Simulation summary

MnAlSi (Fdd2)
functional: r2SCAN+rVV10
maximum on-site magnetic moment: 1.63 μB
μ_0M_s: 0.00 T
energetic preference for ferromagnetism over the lowest-lying alternative ordering: -253 meV per magnetic atom

delta-HgTi₃
functional: r2SCAN+rVV10
maximum on-site magnetic moment: 1.13 μB
μ_0M_s: 0.67 T
absolute DOS spin polarization at EF: 67 %
energetic preference for ferromagnetism over the lowest-lying alternative ordering: 24 meV per magnetic atom

FeGaO₄H₂ (Pm, no. 6)
functional: r2SCAN+rVV10
maximum on-site magnetic moment: 3.83 μB
μ_0M_s: 0.00 T
energetic preference for ferromagnetism over the lowest-lying alternative ordering: -56.8 meV per magnetic atom

inverse Heusler RhFe₂Ge
functional: DFT-PBE
maximum on-site magnetic moment: 2.87 μB
μ_0M_s: 1.14 T
absolute DOS spin polarization at EF: 48 %
energetic preference for ferromagnetism over the lowest-lying alternative ordering: 104 meV per magnetic atom

V3AlC (Pm-3m)
functional: DFT-PBEsol
remark: the magnetic order is undecided
maximum on-site magnetic moment: 0.32 μB
μ_0M_s: 0.00 T
absolute DOS spin polarization at EF: 0.0 %
energetic preference for ferromagnetism over the lowest-lying alternative ordering: -3 meV per magnetic atom

Co₆TiSc (Fm3̄m, no. 225)
functional: DFT-r2SCAN
maximum on-site magnetic moment: 1.45 μB
μ_0M_s: 0.79 T
absolute DOS spin polarization at EF: 85 %

HfSc₂Se₄ (Pm, no. 6)
functional: r2SCAN+rVV10
remark: the magnetic order is undecided
maximum on-site magnetic moment: 0.06 μB
μ_0M_s: 0.01 T
absolute DOS spin polarization at EF: 3 %
energetic preference for ferromagnetism over the lowest-lying alternative ordering: 1 meV per magnetic atom

Ti₂HfSb (P4₂/mmc, no. 131)
functional: DFT-r2SCAN
remark: the magnetic order is undecided
maximum on-site magnetic moment: 0.72 μB
μ_0M_s: 0.35 T
absolute DOS spin polarization at EF: 1 %
energetic preference for ferromagnetism over the lowest-lying alternative ordering: 0.0 meV per magnetic atom

SrCa (Pm-3m)
functional: DFT-r2SCAN
remark: the magnetic order is undecided
maximum on-site magnetic moment: 0.08 μB
μ_0M_s: 0.04 T
absolute DOS spin polarization at EF: 40 %
energetic preference for ferromagnetism over the lowest-lying alternative ordering: 2 meV per magnetic atom

post-perovskite calcium iridate
functional: DFT-r2SCAN
remark: the magnetic order is undecided
maximum on-site magnetic moment: 0.41 μB
μ_0M_s: 0.00 T
absolute DOS spin polarization at EF: 0.0 %
energetic preference for ferromagnetism over the lowest-lying alternative ordering: -2 meV per magnetic atom
observed: saturation moment per atom = 0.008 μB (polycrystal, 5 K, SQUID magnetometry)

Heusler SnMnPd₂
functional: DFT-r2SCAN
maximum on-site magnetic moment: 4.21 μB
μ_0M_s: 0.78 T
absolute DOS spin polarization at EF: 10 %
energetic preference for ferromagnetism over the lowest-lying alternative ordering: 31 meV per magnetic atom
observed: ordered moment = 4.23 μB (for Mn, magnetic and neutron diffraction study), saturation moment per atom = 1.05 μB (ground state)

FeRbSe₂ (Immm, no. 71)
functional: r2SCAN+rVV10
maximum on-site magnetic moment: 3.30 μB
μ_0M_s: 0.00 T
energetic preference for ferromagnetism over the lowest-lying alternative ordering: -504 meV per magnetic atom
observed: FeRbSe2 (C2/c): ordered moment = 2.66 μB (for Fe, moment perpendicular to chain)

Y2Cu2Cd (P4/mbm)
functional: DFT-r2SCAN
maximum on-site magnetic moment: 0.04 μB
μ_0M_s: 0.04 T
absolute DOS spin polarization at EF: 5 %
energetic preference for ferromagnetism over the lowest-lying alternative ordering: 1 meV per magnetic atom

Ru₇Ti₅Sb₃ (R3m, no. 160)
functional: DFT-r2SCAN
remark: the magnetic order is undecided
maximum on-site magnetic moment: 0.15 μB
μ_0M_s: 0.02 T
absolute DOS spin polarization at EF: 63 %
energetic preference for ferromagnetism over the lowest-lying alternative ordering: 3 meV per magnetic atom

PbMgY (P4/nmm, no. 129)
functional: DFT-r2SCAN
maximum on-site magnetic moment: 0.29 μB
μ_0M_s: 0.12 T
absolute DOS spin polarization at EF: 7 %
energetic preference for ferromagnetism over the lowest-lying alternative ordering: 21 meV per magnetic atom

CuLaO₃ (Pnma, no. 62)
functional: DFT-r2SCAN
maximum on-site magnetic moment: 1.00 μB
μ_0M_s: 0.39 T

CsCl-type HgLa
functional: r2SCAN+rVV10
maximum on-site magnetic moment: 0.19 μB
μ_0M_s: 0.08 T
absolute DOS spin polarization at EF: 41 %
energetic preference for ferromagnetism over the lowest-lying alternative ordering: 19 meV per magnetic atom

Ni₂Ba (P2₁/m, no. 11)
functional: DFT-r2SCAN
maximum on-site magnetic moment: 0.50 μB
μ_0M_s: 0.15 T
absolute DOS spin polarization at EF: 15 %
energetic preference for ferromagnetism over the lowest-lying alternative ordering: 6 meV per magnetic atom

VCr2C2 (Cmcm)
functional: DFT-r2SCAN
maximum on-site magnetic moment: 1.83 μB
μ_0M_s: 0.00 T
absolute DOS spin polarization at EF: 0.0 %
energetic preference for ferromagnetism over the lowest-lying alternative ordering: -117 meV per magnetic atom

Pt₂Ni₃La (Cmmm, no. 65)
functional: DFT-r2SCAN
maximum on-site magnetic moment: 0.62 μB
μ_0M_s: 0.20 T
absolute DOS spin polarization at EF: 49 %
energetic preference for ferromagnetism over the lowest-lying alternative ordering: 22 meV per magnetic atom

Pb₂FeZr₆ (P6̄2m, no. 189)
functional: DFT-r2SCAN
maximum on-site magnetic moment: 1.86 μB
μ_0M_s: 0.00 T
absolute DOS spin polarization at EF: 0.0 %
energetic preference for ferromagnetism over the lowest-lying alternative ordering: -13 meV per magnetic atom

Tc₂LuSi₂ (I4/mmm, no. 139)
functional: DFT-r2SCAN
remark: the magnetic order is undecided
maximum on-site magnetic moment: 0.21 μB
μ_0M_s: 0.07 T
absolute DOS spin polarization at EF: 29 %
energetic preference for ferromagnetism over the lowest-lying alternative ordering: 1 meV per magnetic atom

MgSc₃ (Pm3̄m, no. 221)
functional: DFT-r2SCAN
maximum on-site magnetic moment: 0.53 μB
μ_0M_s: 0.27 T
absolute DOS spin polarization at EF: 29 %
energetic preference for ferromagnetism over the lowest-lying alternative ordering: 14 meV per magnetic atom

Co₂LiP₂ (I4/mmm, no. 139)
functional: DFT-r2SCAN
remark: the magnetic order is undecided
maximum on-site magnetic moment: 0.17 μB
μ_0M_s: 0.05 T
absolute DOS spin polarization at EF: 23 %
energetic preference for ferromagnetism over the lowest-lying alternative ordering: 3 meV per magnetic atom

MnCrS2 (Pmmn)
functional: DFT-r2SCAN
maximum on-site magnetic moment: 4.29 μB
μ_0M_s: 0.00 T
absolute DOS spin polarization at EF: 0.0 %
energetic preference for ferromagnetism over the lowest-lying alternative ordering: -37 meV per magnetic atom

ZrB (Cmcm)
functional: DFT-r2SCAN
remark: the magnetic order is undecided
maximum on-site magnetic moment: 0.09 μB
μ_0M_s: 0.10 T
absolute DOS spin polarization at EF: 33 %
energetic preference for ferromagnetism over the lowest-lying alternative ordering: 4 meV per magnetic atom

MnTlIO₆ (P312, no. 149)
functional: r2SCAN+U
maximum on-site magnetic moment: 2.63 μB
μ_0M_s: 0.00 T
energetic preference for ferromagnetism over the lowest-lying alternative ordering: -2 meV per magnetic atom

Cr₃ScSe₄S₂ (P1̄, no. 2)
functional: DFT-r2SCAN
maximum on-site magnetic moment: 2.88 μB
μ_0M_s: 0.51 T
energetic preference for ferromagnetism over the lowest-lying alternative ordering: 14 meV per magnetic atom

FeCo₂LiO₄ (I4̄2m, no. 121)
functional: DFT-r2SCAN
maximum on-site magnetic moment: 3.51 μB
μ_0M_s: 0.13 T
energetic preference for ferromagnetism over the lowest-lying alternative ordering: -202 meV per magnetic atom

Al₂FeTi (P4/mmm, no. 123)
functional: DFT-r2SCAN
maximum on-site magnetic moment: 1.59 μB
μ_0M_s: 0.00 T
absolute DOS spin polarization at EF: 0.0 %
energetic preference for ferromagnetism over the lowest-lying alternative ordering: -18.8 meV per magnetic atom

Fe₂LaSrN₃ (C2, no. 5)
functional: DFT-r2SCAN
maximum on-site magnetic moment: 2.36 μB
μ_0M_s: 0.00 T
energetic preference for ferromagnetism over the lowest-lying alternative ordering: -408 meV per magnetic atom

HgTi₃N (Pm3̄m, no. 221)
functional: DFT-r2SCAN
remark: the magnetic order is undecided
maximum on-site magnetic moment: 0.32 μB
μ_0M_s: 0.23 T
absolute DOS spin polarization at EF: 17 %
energetic preference for ferromagnetism over the lowest-lying alternative ordering: 3 meV per magnetic atom